Compound  Symmetry  Case  Functional  Remark  Result  measured
TaNbS<sub>8</sub>  P422  -  MACE-MPA-0 (machine-learned potential)  -  bulk modulus B 54 GPa  -
Ca<sub>2</sub>BiNbO<sub>6</sub>  I4/m  -  r2SCAN  -  V/N 14 A^3/atom  -
SrNdZnTaO<sub>6</sub>  F-43m  -  PBE  not the ground state  V/N 13 A^3/atom  -
InGaSb<sub>2</sub>  Pmn2<sub>1</sub>  -  LDA  -  calculated band-gap energy 0.0 eV  Ga0.5In0.5Sb (alloy, F-43m): band gap 0.43 eV
Mg<sub>2</sub>ZnN<sub>2</sub>  I4/mmm  -  PBEsol  -  elastic stiffness constant C<sub>33</sub> 363.9 GPa; elastic stiffness constant C<sub>44</sub> 30.74 GPa  -
K<sub>2</sub>Sn<sub>2</sub>Se<sub>5</sub>  C2/c  -1% biaxial strain in the (010) plane  PBEsol  -  longest K–X distance (X = first-shell neighbor) 4.126 Å; strain component in the direction normal to (010) 1.278 %  -
MnCoPdCu  Pmm2  -  MACE-MPA-0 (machine-learned potential)  -  V/N 13 A^3/atom  -
GaN  P63/mmc  -  MACE-MPA-0 (machine-learned potential)  -  energy relative to wurtzite 555.1 meV/atom  -
HfCoIr<sub>2</sub>Si<sub>4</sub>  Pm  +1.5% biaxial strain in the (001) plane  PBEsol  -  V/N 14 A^3/atom  -
wurtzite HgSe  P6<sub>3</sub>mc  -  CHGNet 0.3.0 (machine-learned potential)  without LO-TO splitting  ω<sub>max</sub>(Γ) 147 cm^-1  HgSe (F-43m): highest zone-centre phonon 133 cm⁻¹ (90 K, Raman scattering)
Mg4GeSiO8  F-43m  -  PBE0  -  calculated band-gap energy 6.6 eV  -
YGa<sub>2</sub>  P6/mmm  -  PBE  -  V/N 21 A^3/atom  volume 21.05 Å³/atom (diffraction)
InGaAl2O6  No. 8  (100) in-plane biaxial strain of +1.5%  PBE+D4  -  calculated direct band gap 2.460 eV  -
Sc<sub>4</sub>AlN<sub>5</sub>  R-3m  -  MACE-MPA-0 (machine-learned potential)  -  bulk modulus B 209 GPa  -
CsCl-type RuSc  -  -  PBEsol  -  E<sub>f</sub> -0.5 eV/atom  formation enthalpy -89 kJ/mol (give or take 0.023, by direct synthesis calorimetry)
TiMoN2  P63/mmc  at 4 GPa  PBEsol  -  calculated band-gap energy 0.0 eV  -
Pb3Zr2TiO9  Amm2  -  SevenNet-0 (machine-learned potential)  -  E<sub>f</sub> -2.4 eV/atom  -
Li2W2O7  P-1  -1% biaxial strain in the (001) plane  GLLB-SC  -  calculated direct band gap 5.795 eV  unstrained Li2W2O7 (P-1): band gap 4.03 eV (powder, UV-Vis diffuse reflectance)
MgLa2O4  I4/mmm  +0.8% biaxial strain in the (001) plane  r2SCAN  -  strain component in the direction normal to (001) -0.573 %  -
BaSrTi2O6  Amm2  -  PBE  doubtful  hole effective mass m<sub>h</sub>* harmonically averaged over directions 1.243 m_0  -
ZrWS<sub>4</sub>  P-6m2  -  PBE  doubtful  density of states within about 0.2 eV of the Fermi energy 0.197 states/eV per atom  -
Pb2GeSn  P3m1  -  LAK  -  calculated band-gap energy 0.0 eV  -
TaAs  I41md  -1.5% biaxial strain in the (001) plane  SevenNet-0+D3(BJ) (machine-learned potential)  -  V/N 17 A^3/atom  -
VSn<sub>2</sub>S<sub>3</sub>Se<sub>3</sub>  P3m1  -3% biaxial strain in the (0001) plane  LDA  -  density of states within about 0.2 eV of the Fermi energy 0.234 states/eV per atom; DOS spin polarization near E<sub>F</sub> 39.00 %; maximum spin magnetic moment on a single atom 1.206 μB  -
NiAs-type MoN  P63/mmc  -  optB88-vdW  -  V/N 10 A^3/atom  MoN (P63mc): volume 10.01 Å³/atom (diffraction)
chalcopyrite AgInSe<sub>2</sub>  I-42d  -  PBE  -  a 6.195 Å; unit-cell edge length c 12.07 Å; calculated density 5.458 g/cm3; mean nearest-neighbour distance 2.653 Å  a = 6.09 Å (chalcopyrite, 300 K), density 5.81 g/cm³ (chalcopyrite, X-ray)
ScInN2  P3m1  -  WC  -  calculated band-gap energy 1.4 eV  -
HfGe<sub>2</sub>SiO<sub>8</sub>  Pm  -  vdW-DF2  -  electron effective mass 0.26 m_0  -
CaTaPd<sub>4</sub>P<sub>4</sub>  C2/m  -  PBE  -  V/N 17 A^3/atom  -
cubic perovskite CaHfO<sub>3</sub>  Pm-3m  at 6 GPa  PBEsol  -  electron effective mass 0.48 m_0  -
CsTi<sub>2</sub>P<sub>2</sub>  I4/mmm  -  PBE  -  density of states within about 0.2 eV of the Fermi energy 0.609 states/eV per atom  -
TaNbC2  P-6  at 2.5 GPa  RPBE  -  V/N 12 A^3/atom  -